First-principles data

Compound & Space group & Case & Theory & Remark & Result & observed \\
\hline
Cs$_2$AgGeBr$_4$Cl$_2$ & P$\bar{3}$m1 & - & r2SCAN+rVV10 & - & density 4.49 g/cm³; energy above competing phases 27 meV/atom; cohesive energy 3.03 eV/atom; states at Fermi level 0.13 per eV per atom & - \\
TaMoSe$_4$ & Pm & - & r2SCAN+rVV10 & - & volume 21.2 Å³ per atom & - \\
LiHgSbS$_3$ & Cc & - & DFT-HSE06 & - & computed least direct gap 2.45 eV & - \\
NaInS$_2$ & R$\bar{3}$m & temperature: 300 & Boltzmann equation in r2SCAN & - & mean lattice thermal conductivity at 300 K by the Boltzmann equation in r2SCAN 2.87 W/(m K); lattice thermal conductivity in r2SCAN at 300 K in the worst direction 1.89 W/(m K); ratio of the lattice thermal conductivity in r2SCAN at 300 K in the best direction to that in the worst 1.8; mean width of the phonons, as a share of their frequency, in r2SCAN at 300 K 3.7 %; share of the lattice thermal conductivity that is tunnelling between modes at 300 K by the Boltzmann equation in r2SCAN 6 % & - \\
LiCu$_9$Zn$_7$Al$_2$ & R3m & - & DFT-PBEsol & - & net magnetic moment 0.00 μB per atom & - \\
Ba$_2$Cd & I4/mmm & - & DFT-PBEsol & - & coherence length without defects 1707 nm; product of λ and the phonons' mean square energy 25 meV²; London penetration depth without defects 68 nm; logarithmic mean energy of the phonons that couple 6.7 meV; depairing current density without defects 1 MA/cm² & - \\
SrAu & Pm$\bar{3}$m & - & DFT-r2SCAN & - & volume 27.6 Å³ per atom & SrAu (P21/m): volume 29.10 Å³/atom (diffraction) \\
LiAsF$_6$·3H$_2$O & P6$_3$mc & - & r2SCAN+rVV10 & - & density 2.65 g/cm³; energy above competing phases -3 meV/atom; cohesive energy 3.72 eV/atom & - \\
HoBO3 & C2/c & - & DFT-r2SCAN & 4f levels left out & computed band gap 6.17 eV & - \\
K$_3$NbMoO$_7$ & Cmc2$_1$ & - & DFT-r2SCAN & - & formation energy -2.42 eV per atom & - \\
LiY$_2$Ir$_2$I$_2$ & R$\bar{3}$m & - & r2SCAN+rVV10 & - & density 7.33 g/cm³; cohesive energy 5.14 eV/atom; states at Fermi level 0.435 per eV per atom & - \\
strontium selenogallate & I422 & - & DFT-r2SCAN & - & density 4.76 g/cm³; energy above competing phases 22 meV/atom; cohesive energy 3.73 eV/atom & - \\
LuTe$_2$ & Immm & - & r2SCAN+rVV10 & - & formation energy -1.25 eV per atom & - \\
Sc3ZrSb2 & I4/mmm & - & DFT-PBEsol & - & volume 22.3 Å³ per atom & - \\
NaLaGeI$_6$ & P312 & - & r2SCAN+rVV10 & - & computed least direct gap 3.09 eV & - \\
MgZr$_2$Te & Fm$\bar{3}$m & - & r2SCAN+rVV10 & - & formation energy -0.10 eV per atom & - \\